Simulation summary

We ran vdW-DF-cx on ordered W0.5Mo0.5CoAl2 (Pmm2) (+1% biaxial strain in the (001) plane, other dimensions held) (remark: not the ground state) and found that its net moment is 0.11 μB/atom. We ran r²SCAN+D3(BJ) on GaB5N3P3 (P3m1) and found that its energy of formation is -0.32 eV/atom. We ran PET-OMat-S (machine-learned potential) on ferberite (WFeO4) (+2% uniaxial strain along [001], other dimensions held) and found that its energy relative to the unstrained cell is 3.496 meV/atom and its uniaxial stress, positive in tension is 4.647 GPa. We ran PET-OMat-S (machine-learned potential) on the lanthanum manganese iron oxide La2MnFeO6 (R-3) (+1% uniaxial strain along [0001]) (remark: not the ground state) and found that its volume is 12.5 Å³/atom. We ran PBEsol on ordered Cd0.5Zn0.5SiS3 (R3) and found that its mean electron mass is 0.57 m_e. When SiO2 (P6222) (-0.5% uniaxial strain along [0001]) is calculated with PBE+D3 (remark: doubtful), the hole mass (harmonic mean over directions) is 2.755 m_e. We ran rVV10 on the titanium aluminum iodide TiAlI6 (R3) (on the lattice of TiCrI6) and found that its mean distance to the nearest neighbour is 2.799 Å and its mean distance from the Al site to its 6 nearest neighbours is 2.798 Å. When ordered Zr0.25Ti0.75O2 (Cmmm) (+4.5% shear strain between [100] and [010]) is calculated with SevenNet-l3i5 (machine-learned potential), the energy relative to the unstrained cell is 2.851 meV/atom and the shear stress is 1.804 GPa. We ran PBE+D3(BJ) on rhombohedral WS2 (-0.75% biaxial strain in the (0001) plane) and found that its hole mass (harmonic mean over directions) is 0.655 m_e, its energy relative to the unstrained cell is 1.968 meV/atom and its mean in-plane stress, positive in tension is -2.330 GPa. Experimentally, WS2 (single layer, P63/mmc) has a hole mass of 0.4 m_e (monolayer, film, 110 K, ARPES). We ran PBE on the Ru-Ni-Co compound RuNiCo3 (I4mm) (on the lattice of RuNiAl3) and found that its calculated band gap is 0.00 eV. We ran PBEsol on the titanium tungsten oxide TiWO5 (Pmn2_1) and found that its energy of formation is -2.50 eV/atom. When Ga4SbAs2P (P-42m) is calculated with GFN1-xTB (tight binding), the lowest optical phonon at the zone centre (negative if imaginary) is 53.34 cm⁻¹. We ran PBEsol on the Mo-Co compound MoCo3 (Pm-3m) (on the lattice of NbCo3) and found that its elastic Debye temperature is 554.2 K. When hexagonal GeO2 is calculated with PBEsol (remark: without LO-TO splitting), the top optical phonon is 903 cm-1. Experiment gives it a highest zone-centre phonon of 960 cm⁻¹ (Raman). We ran PBEsol on NbMnIrNi (Pmm2) (-1% uniaxial strain along [100]) and found that its lattice constant a is 2.702 Å, its lattice constant b is 3.707 Å, its lattice constant c is 5.348 Å, its density is 12.36 g/cm³, its mean distance to the nearest neighbour is 2.573 Å and its shortest distance from Mn to its first shell of neighbours is 2.609 Å. We ran SCAN on the lead germanide PbGe9 (R3m) and found that its density of states within about 0.2 eV of the Fermi level is 0.080 states/eV per atom.